Q: What does DFT-r2SCAN give for TiSiC2 (P-4m2) (-1.5% uniaxial strain along [110])?
A: The volume is 11.7 Å³ per atom.

Task: estimate the DFT-HSE06 result for AsTe2 (C2/m).
Answer: volume 28.8 Å³ per atom

Q: What does HISS give for AlPt2Mg (P4/mmm)?
A: The volume is 14.8 Å³ per atom.

Q: What does r2SCAN+D4 give for InAl3Sb2As2 (Cm)?
A: The volume is 27.1 Å³ per atom.

Q: What does PET-OMat-S (machine-learned potential) give for CdHg4Zn3Se8 (R3m)?
A: The volume is 27.9 Å³ per atom.

Q: What does DFT (LDA) give for ordered HgSe0.8Te0.2 (R3m) (under uniaxial strain of +2.4% in the [0001] direction)?
A: The volume is 29.6 Å³ per atom.

Q: What does r2SCAN+rVV10 give for CrCo2Te4 (P-42m) (remark: not the ground state; doubtful)?
A: The volume is 25.4 Å³ per atom.

In the lab, unstrained TiSi2 (Fddd) shows a volume of 14.14 Å³/atom (diffraction).
Q: What does PET-OMat-S (machine-learned potential) give for C49-titanium disilicide (under uniaxial strain of +3% in the [001] direction)?
A: The volume is 14.6 Å³ per atom.

Q: What does DFT-PBEsol give for PdScP (F-43m)?
A: The volume is 17.3 Å³ per atom.

Q: What does DFT-r2SCAN give for AuPt2Hf (I4/mmm) (biaxially strained by +0.5% in the (001) plane)?
A: The volume is 16.7 Å³ per atom.

Experimentally, unstrained InN (P63mc) has a volume of 15.39 Å³/atom (diffraction).
Q: What does DFT-PBEsol give for rock-salt InN (Fm-3m) (+1% uniaxial strain along [111])?
A: The volume is 12.6 Å³ per atom.

Task: estimate the MACE-MPA-0 (machine-learned potential) result for Cu3Zn (Fm-3m).
Answer: volume 12.6 Å³ per atom

As measured, SiH3I (P21/c) has a volume of 19.59 Å³/atom (diffraction).
Task: estimate the rVV10 result for SiH3I (Pmn21).
Answer: volume 19.1 Å³ per atom

Task: estimate the vdW-DF-cx result for B2 rhodium aluminide (Pm-3m).
Answer: volume 13.4 Å³ per atom

Task: estimate the r2SCAN+rVV10 result for AlRh2Si2 (P-3m1).
Answer: volume 14.3 Å³ per atom

Q: What does PET-OMat-S (machine-learned potential) give for Re4S4Te3Se (R3m) (biaxially strained by +0.5% in the (0001) plane)?
A: The volume is 21.3 Å³ per atom.

Task: estimate the PET-OMat-S (machine-learned potential) result for Co2V (Immm).
Answer: volume 11.4 Å³ per atom

In experiments on In2O3 (R-3c) at ambient pressure, the volume is 12.61 Å³/atom (diffraction).
Task: estimate the TPSS result for In2O3 (P63/mmc) (at 6 GPa).
Answer: volume 13.3 Å³ per atom

In the lab, SnCu3 (Cmcm) shows a volume of 14.29 Å³/atom (293 K, diffraction).
Q: What does PET-OMAD-S (machine-learned potential) give for SnCu3 (Pm-3m)?
A: The volume is 13.8 Å³ per atom.

Task: estimate the DFT-r2SCAN result for CaBiAsO6 (P312) (-0.5% biaxial strain in the (11-20) plane).
Answer: volume 13.0 Å³ per atom

Q: What does PET-MAD-S 1.6 (machine-learned potential) give for InAlY2O6 (Cm) (biaxially strained by -2% in the (100) plane)?
A: The volume is 12.5 Å³ per atom.

Experimentally, BeO (P42/mnm) has a volume of 6.97 Å³/atom (diffraction).
Q: What does DFT-r2SCAN give for β-beryllium oxide?
A: The volume is 7.1 Å³ per atom.

Q: What does DFT (LDA) give for InB3As4 (P-4m2)?
A: The volume is 16.3 Å³ per atom.

Task: estimate the PET-MAD-S 1.6 (machine-learned potential) result for LaRu2Ga3 (P6/mmm).
Answer: volume 17.9 Å³ per atom